Calculated properties

crystal, symmetry, case, experiment, theory, average volume per atom [Å³ per atom]
monoclinic In4GaAs2Sb3, Cm, (100)-plane biaxial strain: -0.75%, -, PET-OMAD-S (machine-learned potential), 30.4
27R-SiC, R3m, +0.5% biaxial strain in the (0001) plane, "unstrained SiC (27-layer polytype, R3m): volume 10.34 Å³/atom (diffraction)", GGA-PBEsol, 10.4
rhombohedral InTe (indium(II) telluride), R3m, (0001)-plane biaxial strain: +1.2%, unstrained InTe (Fm-3m): volume 29.22 Å³/atom (diffraction), PBE+D3(BJ), 35.3
cubic perovskite lanthanum aluminium oxide, -, (001)-plane biaxial strain: -1.5%, unstrained LaAlO3 (Pm-3m): volume 11.08 Å³/atom (diffraction), GGA-PBEsol, 10.6
Cs5Sr2As3, I4/mmm, +1.5% biaxial strain in the (100) plane, -, GGA-PBE, 44.1
D022 niobium trialuminide, -, -, -, PET-OMat-S (machine-learned potential), 16.0
tetragonal Cu2CdTiTe4, I-42m, uniaxially strained by -1% along [110], -, GGA-PBE, 29.6
alpha-cristobalite SiO2, P41212, -, "volume 14.36 Å³/atom (301 K, diffraction)", GGA-PBEsol, 14.7